First-principles data

Experiment gives SrRuO3 (Pnma) a volume of 12.08 Å³/atom (diffraction). We ran DFT-PBE on SrRuO3 in No. 140 and found that its volume is 12.4 Å³ per atom. We ran DFT-PBE on H4MnO2Br2 in No. 12 and found that its volume is 16.2 Å³ per atom. When MgAg2La in No. 225 is calculated with DFT-r2SCAN, the volume is 23.6 Å³ per atom. We ran PET-OMAD-S+D3(BJ) (machine-learned potential) on Sn3SSe5 in No. 8 and found that its volume is 23.0 Å³ per atom.